{"compound": "Mg6IrZn intermetallic", "space_group": "I4/mmm", "system": "Cd(Zn), 1-in-9 replacement", "method": "r2SCAN", "lattice constant a [Å]": 4.541, "unit cell dimension c [Å]": 14.60, "average distance from the impurity site to the 8 nearest atoms [Å]": 2.804, "ΔV/V (per-atom volumes) [%]": 0.389}
{"compound": "manganese aluminum germanide MnAlGe", "space_group": "I4mm", "method": "TM", "average volume per atom [A^3/atom]": 13, "observed": "MnAlGe (P4/nmm): volume = 15.15 Å³/atom (diffraction)"}
{"compound": "Hf2Si", "space_group": "I4/mcm", "system": "W substituting for Hf, 1 in 16", "method": "HSE06", "ΔE_sub [eV]": 1.1}
{"compound": "Mg3La3Pd2In intermetallic", "space_group": "P-62m", "system": "(10-10) surface, slab thickness = 19.6 Å", "method": "HSE06", "electronic density of states near the Fermi level (within about 0.2 eV) [states/eV per atom]": 0.617}
{"compound": "VPt4", "space_group": "I4/m", "system": "(110) surface, 4.3 Å film", "method": "r2SCAN", "electronic density of states near the Fermi level (within about 0.2 eV) [states/eV per atom]": 1.475}
{"compound": "RuCuAl2 intermetallic", "space_group": "Fm-3m", "system": "(110) surface, slab thickness = 10.5 Å", "method": "BEEF-vdW", "remark": "doubtful: it includes the strain energy of another functional's geometry", "specific surface energy [J/m2]": 1.5}
{"compound": "ZnCdSi2As4", "space_group": "I-4", "method": "HSEsol", "average volume per atom [A^3/atom]": 22}
{"compound": "lanthanum nickel antimonide La2NiSb", "space_group": "Pnma", "system": "(010) surface, slab thickness = 11.2 Å", "method": "HSE06", "remark": "doubtful: it includes the strain energy of another functional's geometry", "specific surface energy [J/m2]": 1.1}